DFT results

[LDA] triclinic copper tungstate in P-1, #2: elastic stiffness constant C33 = 211 GPa, elastic stiffness constant C44 = 76.2 GPa, elastic stiffness constant C66 = 82.1 GPa
[AM05] hcp cobalt in P6_3/mmc, #194: magnetic moment per atom = 1.58 μB/atom; vs experiment: saturation moment per atom = 1.7 μB (0 K)
[optB86b-vdW] Nd2Zr2O7 in Fd-3m: lattice constant a = 10.700 angstrom; vs experiment: a = 10.67 Å (pyrochlore)
[PBE0] C-type dysprosium oxide, on the r2SCAN structure (remark: 4f levels left out): calculated minimum direct band gap = 6.22 eV; vs experiment: band gap = 4.9 eV
[r2SCAN+U] PdCrO2 in R-3m: elastic stiffness constant C33 = 546 GPa, elastic stiffness constant C44 = 47.3 GPa, elastic stiffness constant C66 = 76.7 GPa
[vdW-DF2] bismuth thiophosphate (BiPS4) in Ibca, #73: E_form = -0.32 eV atom⁻¹
[PBE+D3] PbFeO(BO3) in Pnma (remark: D3 may have made this false): E_form = -1.67 eV atom⁻¹
[G0W0 from r2SCAN] iridarsenite (IrAs2) in P21/c, on the r2SCAN structure: calculated bandgap = 1.21 eV; vs experiment: optical gap = 1.0 eV (300 K, direct, approximate)
[vdW-DF3-opt2] Heusler Ni2HfAl in Fm-3m: spin moment per Ni atom = 0.00 μB
[HSE06+D3] Li2In2GeS6 in Cc: calculated bandgap = 3.05 eV; vs experiment: band gap = 3.45 eV (powder)
[PET-OMATPES (a learned potential that was trained on r2SCAN), at its own relaxed structure and not DFT's] antimony pentoxide (Sb2O5) in C2/c, #15: E_form = -1.44 eV atom⁻¹; vs experiment: formation enthalpy = -230 kcal/mol (298 K)
[optB88-vdW] potassium nonahydridorhenate (K2ReH9) in P-62m, #189: lattice constant a = 9.444 angstrom, unit cell dimension c = 5.481 angstrom; vs experiment: a = 9.585, c = 5.532 Å (powder, synchrotron X-ray diffraction)
[r2SCAN0] CaF2-type cobalt disilicide: E_form = -0.18 eV atom⁻¹; vs experiment: formation enthalpy = -103 kJ/mol
[BLYP] 211 MAX phase Ta2AlC: volume = 14.9 A^3/atom
[B3LYP] magnesium plumbide (Mg2Pb) in Fm-3m, #225: Debye temperature θD = 261 K; vs experiment: Debye temperature = 244 K
[r2SCAN0] rhombohedral neodymium aluminate (remark: 4f levels left out): calculated minimum direct band gap = 6.89 eV
[HSE06] NH6AsO4 in I-42d: lattice constant a = 7.496 angstrom, unit cell dimension c = 8.291 angstrom; vs experiment: a = 7.694, c = 7.718 Å (tetragonal, paraelectric)
[HSEsol] barium manganite (BaMnO3) in P6_3mc, #186: E_form = -2.43 eV atom⁻¹
[PBE+D3] h-yttrium manganite in P6_3cm, #185: calculated minimum direct band gap = 0.63 eV; vs experiment: optical gap = 1.28 eV (hexagonal, single crystal, 298 K, absorption edge)
[HSE06+D3] Ni3TeO6 in R3 (remark: D3 may have made this false): E_form = -1.35 eV atom⁻¹; vs experiment: formation enthalpy = -1265 kJ/mol (powder, 298 K, transpiration vapour pressure)
[HSE06+D3] rutile (titanium dioxide): high-frequency dielectric constant = 6.01; vs experiment: electronic permittivity = 7.37 (rutile, weighted mean over directions)
[vdW-DF-cx] full-Heusler Ni2TiIn: volume = 13.8 A^3/atom
[HSEsol] inverse spinel NiFe2O4 in Imma: magnetic moment per atom = 0.29 μB/atom; vs experiment: NiFe2O4 (inverse spinel, Fd-3m): saturation moment per atom = 0.343 μB (0 K)
[RPBE] half-Heusler HfCoSb in F-43m: calculated minimum direct band gap = 1.81 eV
[BLYP] 1T-hafnium ditelluride (remark: it relaxed far from the starting structure): volume = 60.4 A^3/atom
[BLYP] BaV2O5(SeO3) in Pnma, #62: lattice constant a = 14.403 angstrom, lattice parameter b = 5.467 angstrom, unit cell dimension c = 9.609 angstrom; vs experiment: a = 13.929, b = 5.379, c = 8.985 Å (296 K, diffraction, on the paper's own axes)
[r2SCAN+U] NaCrSi2O6 in C2/c: magnetic moment per atom = 0.30 μB/atom
[PBEsol] cerium nitride (CeN) in Fm-3m, #225: magnetic moment per atom = 0.00 μB/atom
[r2SCANh] tetragonal cerium dicarbide: lattice constant a = 3.876 angstrom, unit cell dimension c = 6.470 angstrom; vs experiment: a = 3.88, c = 6.46 Å (CaC2 type)
[BEEF-vdW] LaSbS2Br2 in P2_1/c, #14: volume = 31.1 A^3/atom; vs experiment: volume = 28.48 Å³/atom (diffraction)
[HSEsol] TlAsSe2 in P2_1/c, #14: calculated bandgap = 1.41 eV
[PBE0] UO2 in Fm-3m, on the r2SCAN+U structure: calculated minimum direct band gap = 3.28 eV; vs experiment: band gap = 2.0 eV (fluorite)